Mn2PAs (Pmn21), +3% biaxial strain in the (001) plane, other dimensions held / DFT-PBEsol / net magnetic moment μ 0.82 μB/atom
Nd2NiSi3 (No. 187) / DFT-PBEsol / net magnetic moment μ 1.10 μB/atom
chromium thiobromide, 2D form / PW91 / net magnetic moment μ 1.00 μB/atom
Mn4Ir3RhSi4 (Pm) / DFT-PBE / net magnetic moment μ 1.17 μB/atom
Fe5Pt3Ni4 (Pm), +2.4% biaxial strain in the (001) plane / optB88-vdW / net magnetic moment μ 1.46 μB/atom
fcc nickel / DFT (LDA) / net magnetic moment μ 0.58 μB/atom; vs experiment: saturation moment per atom 0.6 μB (fcc)
nickel dichloride (No. 164) / rev-vdW-DF2 / net magnetic moment μ 0.67 μB/atom
FeCoNi (No. 156) / WC / net magnetic moment μ 1.52 μB/atom; vs experiment: Fe0.3333Co0.3333Ni0.3333 (alloy, Fm-3m): saturation moment per atom 1.7 μB (5 K, SQUID magnetometry)
NaMnTiO4 (No. 62) / DFT (r2SCAN) / net magnetic moment μ 0.00 μB/atom
Fe6Ga2C (No. 123), -2.4% biaxial strain in the (100) plane / DFT-PBEsol / net magnetic moment μ 1.11 μB/atom
LaTiO3 (P-3m1), at 5 GPa / DFT-PBE / net magnetic moment μ 0.20 μB/atom; vs experiment: LaTiO3 (phase not stated) at ambient pressure: saturation moment per atom 0.0014 μB (4.2 K, weak ferromagnet)
Fe4Co3Ni (Im-3m) / r2SCAN+rVV10 / net magnetic moment μ 2.29 μB/atom
CoFe2 (No. 69) / DFT-PBEsol / net magnetic moment μ 2.28 μB/atom
RbCuMnN2 (No. 115), on the lattice of RbCuTaN2 / DFT-PBE / net magnetic moment μ 0.60 μB/atom
GdGaGe (No. 187) / DFT (r2SCAN) / net magnetic moment μ 2.35 μB/atom
Fe2PtCo (No. 47) / DFT (r2SCAN) / net magnetic moment μ 2.01 μB/atom
L12 Ni3Fe (No. 221), +2.4% biaxial strain in the (110) plane, other dimensions held / DFT-PBEsol / net magnetic moment μ 1.19 μB/atom; vs experiment: unstrained Fe0.25Ni0.75 (Pm-3m): saturation moment per atom 1.22 μB (single crystal, 300 K, atomically ordered, volume magnetization)
RbNiSnO4 (No. 62) / DFT (r2SCAN) / net magnetic moment μ 0.00 μB/atom
MnFeNi2 (No. 47), -1% biaxial strain in the (100) plane / DFT-PBEsol / net magnetic moment μ 1.85 μB/atom
CdMnZnS3 (Imm2) / PBE+U / net magnetic moment μ 0.00 μB/atom
Mg2MnO4 (Pbam) / PBE+U / net magnetic moment μ 0.43 μB/atom
LiCo6N4 (No. 187) / DFT-PBEsol / net magnetic moment μ 0.05 μB/atom
SnVS2Se2, 2D form / DFT (LDA) / net magnetic moment μ 0.00 μB/atom
TiCrN2 (P-3m1), +1% biaxial strain in the (0001) plane / DFT (r2SCAN) / net magnetic moment μ 0.66 μB/atom